Simulation summary

compound & space group & case & measured & functional & calculated band-gap energy [eV] \\
\hline
Cd2ZnTe3 & P3m1 & - & - & PBE+D3 & 0.68 \\
ZrSiC$_2$ & P6$_3$mc, hexagonal & - & - & PW91 & 0.74 \\
GeSi3O8 & C2/m & -1% biaxial strain in the (100) plane & - & HSE06@PBE & 6.13 \\
ordered Sn$_{0.625}$Ge$_{0.375}$ & Cm, monoclinic & - & - & DFT (r2SCAN) & 0.00 \\
GaAlO$_3$ & R3c, rhombohedral & - & GaAlO3 (alloy, R-3c): band gap 6.45 eV (film, XPS energy-loss onset) & HSE06@PBE & 5.68 \\
Zr$_3$WMo$_2$N$_6$ & P3m1, trigonal & at a pressure of 20 GPa & - & DFT-PBE & 0.00 \\
molybdenum disulfide (MoS$_2$) & - & atomically thin sheet, uniaxial ΔL/L$_0$ = -0.8% along the in-plane direction orthogonal to a shortest lattice vector & - & DFT-PBEsol & 1.85 \\
Ag5AsS4 & Cmc21 & - & - & DFT-PBEsol & 0.69 \\
TaPI & P-6m2 & +1.5% shear strain between [11-20] and [1-100] & - & PBE+D3(BJ) & 0.00 \\
indium monoselenide (InSe) & - & atomically thin sheet & - & hybrid DFT (HSE06) & 2.23 \\
lead titanate (PbTiO$_3$) & Pm$\bar{3}$m, cubic & in the PbHfO$_3$ lattice & - & DFT-PBE & 1.63 \\
wurtzite cadmium sulfide & - & +1% (0001) biaxial strain & unstrained CdS (P63mc): band gap 2.41 eV & HSE06@PBE & 1.97 \\